Simulation summary

CHGNet 0.3.0 (machine-learned potential) gives tetragonal HfWTi2O8 (hafnium tungsten titanium oxide) in P-4m2, tetragonal (biaxially strained by +1% in the (110) plane) a volume of 13.0 Å3/atom.
PBEsol predicts that tetragonal ordered ZrGa1.5Al1.5 in I-4m2, tetragonal (biaxially strained by -0.8% in the (001) plane) has a density of states within about 0.2 eV of the Fermi energy of 0.243 states/eV per atom, an energy relative to the unstrained structure of 1.790 meV per atom and an average in-plane stress (tensile positive) of -2.097 GPa.
PBE+D3(BJ) gives Al3InP4 in P-43m (+1% uniaxial strain along [001], other dimensions held) (remark: without LO-TO splitting) a highest optical phonon frequency at Γ of 431 cm-1.
PBEsol gives cubic RbKRhF6 (rubidium potassium rhodium fluoride) in F-43m, cubic (-0.75% strain applied along the [001] axis) a net spin moment of 0.11 μ_B/atom.
SevenNet-0 (machine-learned potential) gives tetragonal AgNaNiF4 (silver sodium nickel fluoride) in I4mm, tetragonal a lowest q = 0 optical phonon frequency ν_opt (minus sign if imaginary) of -30.72 cm-1.
PBE+U predicts that monoclinic Li2MnO3 (+1.6% strain applied along the [010] axis) (remark: doubtful) has a directionally averaged hole effective mass (harmonic mean) of 1.996 m₀.
MACE-MPA-0 (machine-learned potential) gives cubic SmS (samarium monosulfide) in Fm-3m, cubic an enthalpy of formation of -2.04 eV/atom. In experiments on SmS (Fm-3m), the formation enthalpy is -103.2 kcal/mol (298 K).
PBE predicts that monoclinic HfO2 in P21/c has a length of lattice vector a of 5.146 Å, a b-axis length of 5.196 Å, a cell length c of 5.339 Å, a volumetric mass density of 9.932 g/cc, a mean distance to the closest neighbouring atom of 2.079 Å and a β (conventional cell) of 99.60 deg. In the lab, it shows a = 5.116, b = 5.172, c = 5.295 Å (on the paper's own axes) and a density of 10.108 g/cm³ (monoclinic, baddeleyite type, 298 K, X-ray density).
PET-OMat-S (machine-learned potential) predicts that cubic AgCu2Sn intermetallic in F-43m, cubic (remark: without LO-TO splitting) has a highest optical phonon frequency at Γ of 154 cm-1.
BLYP predicts that cubic InF3 (indium fluoride) in Pm-3m, cubic (at the lattice parameters of ScF3) has a calculated minimum direct energy gap of 4.623 eV. Experiment gives unstrained InF3 (R-3c) a band gap of 8.2 eV.
PBEsol gives orthorhombic TaNbO5 (tantalum niobium oxide) in Pmc2_1, orthorhombic (biaxially strained by -0.75% in the (001) plane) a volume of 17.0 Å3/atom.
PET-OMAD-S (machine-learned potential) predicts that Nb5Al2C3 in R-3m has an enthalpy of formation of -0.59 eV/atom.
PBEsol gives PtIrAl in P3m1 an enthalpy of formation of -0.55 eV/atom.
PBEsol gives monoclinic ordered Sc0.5In0.125Al0.25Ga0.125N in P2/m, monoclinic a minimum first-shell coordination distance d_min of N of 2.074 Å and a maximum first-shell N–neighbour separation r_max of 2.316 Å.
PET-OMat-S (machine-learned potential) predicts that tetragonal ordered K0.5Na0.5LiSe in P4mm, tetragonal has a lowest q = 0 optical phonon frequency ν_opt (minus sign if imaginary) of 76.27 cm-1.
PBEsol gives orthorhombic Co3Pd3In2Sn2 intermetallic in Pmm2, orthorhombic an enthalpy of formation of -0.12 eV/atom.
WC gives In3Ga in Cmmm a volume of 24.2 Å3/atom.
AM05 gives Rb2MnF6 in Fm-3m (-1.6% biaxial strain in the (111) plane) a largest local magnetic moment (spin contribution) of 2.625 μB, an energy relative to the unstrained structure of 1.074 meV per atom and an average in-plane stress (tensile positive) of -0.631 GPa.
PBEsol predicts that 2H-copper aluminum oxide has a volume of 9.9 Å3/atom. As measured, CuAlO2 (P63/mmc) has a volume of 9.99 Å³/atom (diffraction).
PBEsol gives Ca3GeS in Pnma a volume of 26.9 Å3/atom.
PBE predicts that orthorhombic BaO2 (barium peroxide) in Cmmm, orthorhombic (remark: doubtful: it relaxed to a cell whose proportions differ from the given one's by over 8%) has an energy per atom referenced to the I4/mmm structure of 117.7 meV per atom.
PBE gives trigonal Sn3Si2C3 in P3m1, trigonal a volume of 17.6 Å3/atom.
PBE gives tetragonal LuSi2NbO8 in I-4m2, tetragonal (remark: doubtful) a m_e* of 2.16 m₀.
PBE gives hcp hafnium in P6_3/mmc, hexagonal a volume of 22.4 Å3/atom. As measured, it has a volume of 22.35 Å³/atom (diffraction).